1. Ruddlesden-Popper Sr2TiO4, [110] axis strained uniaxially by +4.5%: PBEsol+U (remark: doubtful) orientationally averaged effective hole mass (harmonic average) 1.552 m₀
2. D019 Mn3Sn: BEEF-vdW formation energy 0.13 eV/atom
3. Pb2Cd3SnSe6 [P3m1]: MS-PBEl onset of the high-absorption region (α ≥ 10/μm) 1.259 eV, 589 nm reflectivity 49.59 %, refractive index at 589 nm 4.865, optical extinction coefficient at a wavelength of 589 nm 2.051, refractive index at 193 nm 1.083, optical extinction coefficient at a wavelength of 193 nm 1.441
4. SrAu3Sn [P4/nmm]: GAM (remark: doubtful: it includes the strain energy of another functional's geometry) formation energy -0.25 eV/atom
5. ZrZnInAl [Pmmm]: MS-B86bl calculated energy gap 0.00 eV
6. B2 CoGa, [001] axis strained uniaxially by +2.4%: DFT-LDA calculated energy gap 0.00 eV
7. Cd3SnSeTe3 [R3m]: DFT-LDA formation energy -0.31 eV/atom
8. β-Ta2N, [1-100] axis strained uniaxially by +2.4%: DFT (r2SCAN) lattice parameter along the a axis 5.377 Å, cell parameter along the c axis 4.901 Å, crystallographic density Dx 15.50 g/cm³, mean nearest-neighbor separation 2.139 Å, distance from tantalum to the closest atom in its first coordination shell 2.120 Å, first-shell Ta bond distance (max.) 2.185 Å; vs observed: unstrained Ta2N (hexagonal, P63/mmc): density 15600 kg/m³, or 15.6 g/cm³; unstrained Ta2N (trigonal, P-31m): a = 5.255, c = 4.919 Å
9. ZnSnO3 [R32]: DFT-LDA Debye characteristic temperature from elastic data 452.3 K
10. CaFe2C2 [I4/mmm]: DFT-LDA DOS within ~0.2 eV of EF 0.526 states/eV per atom
11. Ti2GaC MAX phase [P63/mmc], uniaxial strain ∥ [0001]: +2.4%, transverse dimensions constant: MS2 calculated energy gap 0.00 eV
12. NbCoNi2Si5 [Imm2]: DFT-LDA DOS within ~0.2 eV of EF 0.341 states/eV per atom
13. Ba2Fe2O5 [P4/mmm], spin spiral, turn angle 90°: PBEsol+U maximum local spin moment 3.691 Bohr magnetons; vs observed: BaFeO2.5 (monoclinic vacancy-ordered perovskite, P21/c): ordered moment 4.2 μB (for Fe, 300 K, neutron powder diffraction)
14. Si4C3Ge [Pm], +1.2% shear, axes [100] and [010]: PET-OMat-S (machine-learned potential) E_strain 0.526 meV atom⁻¹, σ_shear 1.115 GPa
15. Y3Co3Ge [Cmcm]: DFT (r2SCAN) volume per atom 18.4 Å³/atom
16. LiB3S5 [P1]: DFT (PBEsol) formation energy -0.58 eV/atom
17. Ni3Pd2CuSn2 [Pm]: WC (remark: doubtful: it includes the strain energy of another functional's geometry) formation energy -0.20 eV/atom
18. ZrMnSb [P4/nmm]: DFT (r2SCAN) DOS within ~0.2 eV of EF 0.559 states/eV per atom
19. Pd4Si [P4/nmm], +3.6% shear strain between [100] and [001]: MS1 DOS within ~0.2 eV of EF 0.390 states/eV per atom
20. Sn4Si2TeSe [P-6m2]: HSE12 calculated energy gap 0.00 eV
21. C2H2N2O [Pnma], at 1 GPa: rVV10 (remark: doubtful: it relaxed to a cell whose proportions differ from the given one's by over 8%) volume per atom 10.1 Å³/atom
22. RuZrVN2 [R3m]: DFT (PBEsol) net spin moment 0.03 μB per atom
23. C4H3BrN2 [P21/c], external pressure of 1 GPa: r2SCAN+D3(BJ) first-shell H bond distance (max.) 1.086 Å, volume change -6.991 %
24. Hf2Ag2ZnF14 [C2/m], at 7.5 GPa: DFT (PBEsol) volume per atom 12.4 Å³/atom